First-principles data

Q: What does optB86b-vdW+U give for Ti6O (P-31m)?
A: The cell volume per atom is 16.0 Å³/atom.
When it is measured, the volume is 15.43 Å³/atom (diffraction).

Task: estimate the RPA@r2SCAN result for MoSi2Ti (Pmm2, no. 25) (remark: doubtful: it includes the strain energy of another functional's geometry).
Answer: enthalpy of formation -0.32 eV per atom

Q: What does r2SCAN give for COZr2 (R-3m, no. 166) (-1% uniaxial deformation along [0001])?
A: The near-Fermi-level density of states (DOS, window half-width ≈ 0.2 eV) is 0.278 states/eV per atom, the average band velocity magnitude at EF is 6.964 10⁵ m/s, the direction-averaged Drude plasma frequency is 5.888 eV, the intraband plasma frequency ωp (E ∥ ab) is 6.733 eV, the intraband plasma energy for polarisation parallel to the c axis is 3.656 eV and the bulk resistivity × MFP, directional mean is 12.31 10⁻¹⁶ Ω m².

Q: What does HISS give for AuInZr4 (P2/m, no. 10)?
A: The cell volume per atom is 21.7 Å³/atom.

Q: What does LC-ωPBE give for Al2CuNaSe4 (I-4, no. 82)?
A: The calculated band-gap energy is 7.62 eV.

Q: What does PBEsol give for CuMgRuZr (P4mm, no. 99)?
A: The elastic modulus C44 is 46.99 GPa, the direction-averaged Drude plasma frequency is 4.430 eV, the intraband plasma frequency ωp (E ∥ ab) is 4.240 eV, the intraband plasma energy for polarisation parallel to the c axis is 4.789 eV, the bulk resistivity × MFP, directional mean is 11.41 10⁻¹⁶ Ω m² and the resistivity–mean free path product in the basal plane is 12.13 10⁻¹⁶ Ω m².

Task: estimate the PBEsol result for IrLiNb (P-62m, no. 189) (constrained to the NbIrZn lattice) (remark: doubtful).
Answer: near-Fermi-level density of states (DOS, window half-width ≈ 0.2 eV) 0.807 states/eV per atom

Task: estimate the HSE03 result for MgRh5 (P-62m, no. 189) (biaxial ε∥ = -1%, (0001) plane).
Answer: near-Fermi-level density of states (DOS, window half-width ≈ 0.2 eV) 0.750 states/eV per atom, strain energy per atom 4.008 meV per atom and average in-plane normal stress (+ tensile, − compressive) -4.572 GPa

Q: What does r2SCAN give for zinc-blende ZnSe (F-43m)?
A: The static relative permittivity is 9.5.
As measured, it has a static permittivity of 9.1 (unclamped).

Task: estimate the rVV10 result for rock-salt SrO (Fm-3m).
Answer: enthalpy of formation -2.98 eV per atom
In the lab, it shows a formation enthalpy of -592 kJ/mol (298 K, Kubaschewski thermochemical tables).

Task: estimate the optB88-vdW result for GeI2SeSr4 (P2/m, no. 10).
Answer: frequency of the lowest Γ-point optical mode (negative values denote imaginary frequencies) 47.45 cm^-1

Task: estimate the MACE-MPA-0+D3(BJ) (machine-learned potential) result for LiNOSi (Pmmn, no. 59).
Answer: cell volume per atom 7.7 Å³/atom

Q: What does PBEsol give for wolframite-type scandium tantalate (+1.5% biaxial (010) strain at constant perpendicular cell length)?
A: The frequency of the lowest Γ-point optical mode (negative values denote imaginary frequencies) is 107.6 cm^-1.

Q: What does LDA give for HfInZr (P4/nmm, no. 129) (-3.6% biaxial (110) strain at constant perpendicular cell length)?
A: The near-Fermi-level density of states (DOS, window half-width ≈ 0.2 eV) is 0.886 states/eV per atom.

Task: estimate the r2SCAN result for Ba2ZrSnO6 (Fm-3m).
Answer: cell volume per atom 14.5 Å³/atom

Q: What does PET-OMAD-S (machine-learned potential) give for ordered GaAs0.5Sb0.5 (P3m1, no. 156) (at 8 GPa) (remark: without LO-TO splitting)?
A: The highest Γ-point phonon frequency is 286 cm^-1.

Task: estimate the v2-sregTM result for CaCdMg2O4 (Cmmm, no. 65).
Answer: average electron effective mass 0.30 mₑ

Q: What does HSE06 give for AlAu5Cd (P4/mmm, no. 123)?
A: The calculated band-gap energy is 0.00 eV.

Q: What does WC give for BaBr4Cl4Sr3 (I4mm, no. 107) (remark: doubtful: it includes the strain energy of another functional's geometry)?
A: The mixing energy relative to SrClBr and BaClBr in the P4/nmm structure is 4.806 meV per atom.

Task: estimate the SCAN result for Hf2Zr3MoN6 (P-62m).
Answer: calculated band-gap energy 0.00 eV

Q: What does PBEsol give for AgMgSr (I4/mmm, no. 139)?
A: The cell volume per atom is 27.6 Å³/atom.

Q: What does revPBE0 give for ordered Sn0.5Si0.5S2 (I-4, no. 82)?
A: The calculated min. direct gap is 4.235 eV.

Q: What does PBEsol give for CaHgO2 (P6_3/mmc, no. 194) (remark: without LO-TO splitting)?
A: The highest Γ-point phonon frequency is 726 cm^-1.

Task: estimate the PBEsol result for Ge2PN3 (P21) (remark: doubtful: it relaxed to a cell whose proportions differ from the given one's by over 8%).
Answer: Debye temperature from elastic wave velocities 497.1 K